Computed values

monoclinic Y4Si5Ge3 [No. 5]
functional: DFT-PBEsol
volume: 20 Å³ per atom

cubic NiH3 [No. 221]
functional: rSCAN
volume: 5 Å³ per atom

triclinic C4N5S3 [No. 2], pressurized to 1 GPa
functional: HSE06+D3(BJ)
volume: 13 Å³ per atom
experimental value: C4N5S3 (P-1) at ambient pressure: volume = 13.91 Å³/atom (293 K, diffraction)

MnFeCo3Ni3 [C2/m]
functional: DFT-r2SCAN
remark: doubtful
volume: 11 Å³ per atom

monoclinic InAl7As7P [No. 8], biaxially strained by -3% in the (100) plane
functional: DFT-PBEsol
volume: 22 Å³ per atom

tetragonal MgHfPtZn [No. 111]
functional: DFT-PBEsol
volume: 17 Å³ per atom

Pt4In3Sn [I4/mmm]
functional: PET-OMAD-S (machine-learned potential)
volume: 18 Å³ per atom

orthorhombic SbNS2Cl6 [No. 71], pressurized to 2 GPa
functional: rev-vdW-DF2
volume: 23 Å³ per atom
experimental value: SbNS2Cl6 (Immm) at ambient pressure: volume = 26.22 Å³/atom (diffraction)

orthorhombic BT4 (BaTi4O9) [No. 59]
functional: DFT-r2SCAN
volume: 13 Å³ per atom

trigonal Ti3MoPd2 [No. 164], pressurized to 8 GPa
functional: DFT-r2SCAN
volume: 15 Å³ per atom

monoclinic Hg4Mg2SeTe5 [No. 8]
functional: PET-MAD-S 1.6 (machine-learned potential)
volume: 34 Å³ per atom

trigonal Ga3AlTeSe3 [No. 156], pressurized to 1 GPa
functional: HSE06+D3
volume: 25 Å³ per atom

trigonal In6N4PAs [No. 156]
functional: DFT-r2SCAN
volume: 19 Å³ per atom

tetragonal MgCu2Ga [No. 119]
functional: DFT-PBEsol
volume: 14 Å³ per atom

NiRh3Co4 [P4mm]
functional: MACE-MPA-0 (machine-learned potential)
volume: 12 Å³ per atom

monoclinic Nb3VAs4Te4 [No. 5], pressurized to 8 GPa
functional: DFT-PBEsol
volume: 19 Å³ per atom

trigonal ZrTaNb [No. 156], biaxially strained by -2.4% in the (0001) plane
functional: DFT-r2SCAN
volume: 19 Å³ per atom

tetragonal Hf8NiCo3 [No. 123]
functional: PET-OMat-S (machine-learned potential)
volume: 18 Å³ per atom

orthorhombic Ta11W [No. 65], biaxially strained by +1.5% in the (001) plane
functional: EAM (force field)
volume: 18 Å³ per atom

hexagonal chromium titanium aluminium carbide (TiCr2AlC2) [No. 194]
functional: DFT-r2SCAN
volume: 11 Å³ per atom

BaPbTi2O6 [Cm]
functional: MACE-MPA-0 (machine-learned potential)
volume: 13 Å³ per atom

monoclinic Y6ScGaN8 [No. 10]
functional: r2SCAN+rVV10
volume: 14 Å³ per atom

triclinic Zn2HgSe3 [No. 1]
functional: r2SCAN+rVV10
volume: 22 Å³ per atom

C40 niobium disilicide [No. 180]
functional: PET-OMat-S (machine-learned potential)
volume: 15 Å³ per atom
experimental value: volume = 14.60 Å³/atom (diffraction)

trigonal CaZrN2O8 [No. 147]
functional: MACE-MPA-0 (machine-learned potential)
volume: 11 Å³ per atom

MgZnO2 [R-3m]
functional: MACE-MPA-0 (machine-learned potential)
volume: 10 Å³ per atom

rhombohedral MgGa2HfO6 [No. 146], -1.5% axial strain in the [0001] direction
functional: DFT-PBEsol
volume: 10 Å³ per atom

orthorhombic phosphorus(III) fluoride (PF3) [No. 40]
functional: HSE06+D3
volume: 18 Å³ per atom

tetragonal K2SiBr6 [No. 87]
functional: DFT-r2SCAN
volume: 30 Å³ per atom

B2 iron monosilicide
functional: N12
volume: 10 Å³ per atom

tetragonal La2Y4Li5Cd [No. 139]
functional: DFT-r2SCAN
volume: 27 Å³ per atom

tetragonal Ru8Si [No. 139], -2.4% axial strain in the [110] direction
functional: DFT-HSE06
volume: 13 Å³ per atom